First-principles data

* zinc-blende ZnS (F4̄3m), +2% biaxial strain in the (001) plane: GW (G0W0 from PBE) calculated band gap 3.2 eV; vs expt.: unstrained ZnS (zincblende, F-43m): band gap 3.54 eV (300 K, direct)
* alpha-quartz silicon dioxide (P3₁21), +1% biaxial strain in the (0001) plane, other dimensions held: HSE06@PBE calculated band gap 7.6 eV; vs expt.: unstrained SiO2 (quartz, P3121): band gap 9.0 eV (approximate)
* wurtzite boron monophosphide (P6₃mc): HSE06@PBE calculated band gap 1.7 eV; vs expt.: BP (adamantine, F-43m): band gap 2.0 eV (300 K)
* rhombohedral In1 Na1 Se2 (R3̄m): TASK calculated band gap 2.3 eV
* alpha-aluminum trifluoride: GW (G0W0 from PBE) calculated band gap 12.5 eV; vs expt.: band gap 11.0 eV (approximate value)
* gallium(III) arsenide: DFT-PBEsol calculated band gap 0.4 eV; vs expt.: band gap 1.43 eV (sphalerite, at Γ)
* MgZnO2 (P3m1), +1.5% biaxial strain in the (0001) plane, other dimensions held: GLLB-SC calculated band gap 3.9 eV; vs expt.: Mg0.5Zn0.5O (alloy): band gap 4.5 eV (film, metastable solid solution)
* cubic Cl3 I1 Li4 (Pm3̄m): HSE06@PBE calculated band gap 6.5 eV
* zinc(II) selenide, -2% biaxial strain in the (001) plane: DFT-PBEsol calculated band gap 1.2 eV; vs expt.: unstrained ZnSe (F-43m): band gap 2.69 eV (direct)
* TaW2Nb (Pmmm), on the lattice of TaW2Mo: DFT-PBE calculated band gap 0.0 eV
* zinc(II) oxide, -0.8% biaxial strain in the (0001) plane: HSE06@PBE calculated band gap 2.6 eV; vs expt.: unstrained ZnO (P63mc): band gap 3.2 eV (300 K)
* cristobalite-type boron arsenate, +1% biaxial strain in the (001) plane: hybrid DFT (HSE06) calculated band gap 6.7 eV
* B2 cobalt monoaluminide, -1% uniaxial strain along [001]: DFT-PBEsol calculated band gap 0.0 eV; vs expt.: unstrained CoAl (Pm-3m): band gap 0 eV (metallic, no gap)
* BN (F-43m): HSE06@PBE calculated band gap 5.9 eV; vs expt.: band gap 6.0 eV (cubic, uncertainty 0.5 eV, X-ray emission spectra)
* MgBeSe2 (P3m1): HSE06@PBE calculated band gap 3.6 eV
* MgHgS2 (P-4m2), +1% biaxial strain in the (001) plane: DFT (r2SCAN) calculated band gap 1.6 eV
* tetragonal Cs1 In1 Se2 (I4/mcm), on the lattice of TlInSe2: hybrid DFT (HSE06) calculated band gap 2.4 eV; vs expt.: unstrained Cs1 In1 Se2 (phase not stated): band gap 2.81 eV
* xenotime yttrium orthophosphate: rev-vdW-DF2 calculated band gap 5.9 eV; vs expt.: band gap 8.1 eV
* trigonal C1 N1 Nb1 Ti1 (P3m1), on the lattice of NbMoCN: DFT (r2SCAN) calculated band gap 0.0 eV
* cubic diamond (carbon): GW (G0W0 from PBE) calculated band gap 5.5 eV; vs expt.: band gap 5.5 eV (diamond, 300 K)
* hexagonal Ge1 Si1 (P6̄m2), -1.2% biaxial strain in the (10-10) plane: hybrid DFT (HSE06) calculated band gap 0.9 eV; vs expt.: Si0.5Ge0.5 (alloy, amorphous): optical gap 1.43 eV (film, hydrogenated a-Si,Ge:H, about 50 at.% Ge, magnetron sputtered, Tauc plot)
* LiBaF3 (Pm-3m), at 8 GPa: rev-vdW-DF2 calculated band gap 6.8 eV; vs expt.: LiBaF3 (Pm-3m) at ambient pressure: band gap 9.8 eV
* PbBe2P2 (P-3m1): DFT-PBEsol calculated band gap 0.0 eV
* tetragonal Ga1 In1 P2 (P4̄m2): DFT (LDA) calculated band gap 0.9 eV; vs expt.: Ga1 In1 P2 (alloy, F-43m): band gap 1.9 eV (295 K)
* LiF (Fm-3m): LAK calculated band gap 10.3 eV; vs expt.: band gap 13.7 eV (single crystal, optical absorption)
* trigonal C2 Si1 Zr1 (P3m1), +2.4% uniaxial strain along [11-20]: LDA (VWN) calculated band gap 1.0 eV
* tetragonal Si3 W2 (I4/mmm): DFT-PBEsol calculated band gap 0.0 eV
* hexagonal molybdenum monophosphide: LDA (VWN) calculated band gap 0.0 eV; vs expt.: band gap 0 eV (a metal, no gap)
* AuCu3-type YIn₃, -1.5% biaxial strain in the (001) plane: DFT-PBE calculated band gap 0.0 eV; vs expt.: unstrained YIn3 (L1_2, Pm-3m): band gap 0 eV (a metal, no gap)
* trigonal C3 Ta2 Ti1 (P3̄m1): DFT-PBE calculated band gap 0.0 eV
* magnesia, +2.4% biaxial strain in the (001) plane: HSE06@PBE calculated band gap 6.1 eV; vs expt.: unstrained MgO (rock-salt, Fm-3m): band gap 7.8 eV (approximate)
* SrMg2Sb2 (P-3m1): GW (G0W0 from PBE) calculated band gap 1.5 eV